Formula  Symmetry  Case  Functional  Remark  Result  measured
D022 VPt3  I4/mmm  -  PET-OMat-S (machine-learned potential)  -  volume 15 A^3/atom  volume = 14.36 Å³/atom (diffraction)
NiCo₂Ge₂  P3m1, No. 156  neutral Co-site vacancy (next to 3 Co, 6 Ge and 2 Ni), 30-atom cell, chemical potentials of the pure elements  LDA  -  ΔEf 1.0 eV  -
MoS2  -  sheet  LDA  -  electron affinity χ 4.6 eV  -
TaNbCo4  F-43m  -  PBEsol  doubtful  max. atomic spin moment ms 0.189 Bohr magnetons  -
SnGeSi  P3m1, No. 156  -  r2SCAN+D3(BJ)  -  mean density of states in a window of roughly ±0.4 eV centred on EF 0.046 states/eV per atom  -
(010)-oriented Pb₂SnS₂Se surface  Cm, No. 8  film thickness 8.5 Å  PBE  -  mean nearest-neighbour (NN) spacing 2.735 Å; distance between the top and bottom atomic planes of the slab 6.575 Å; shortest interatomic distance 2.652 Å  -
ZrBr  R-3m  -  rev-vdW-DF2  -  ⟨vF⟩ 1.748 10⁵ m/s  -
B1 zirconium nitride  -  -  PBE  doubtful: it includes the strain energy of another functional's geometry  ΔHf -1.8 eV/atom  formation enthalpy = -365.3 kJ/mol (298 K, NIST-JANAF thermochemical tables)
(110)-oriented rock-salt barium telluride surface  Fm-3m, No. 225  film thickness 10.0 Å  PBE  -  surface energy σ 0.5 J/m2  -
Y2ScInN4  I-4m2  (100) surface, 9.6 Å film  PBE  -  mean nearest-neighbour (NN) spacing 2.272 Å; distance between the top and bottom atomic planes of the slab 7.326 Å; shortest interatomic distance 2.149 Å  -
(110)-oriented zinc-blende mercury telluride surface  -  film thickness 11.8 Å  HSE06  -  theoretical Eg^dir 0.902 eV  bulk HgTe (F-43m): band gap = 0.0 eV (300 K)
CuSe₂ (copper diselenide)  Pnnm, No. 58  (010) surface, film thickness 9.2 Å  r2SCAN  doubtful: it includes the strain energy of another functional's geometry  surface energy σ 0.2 J/m2  -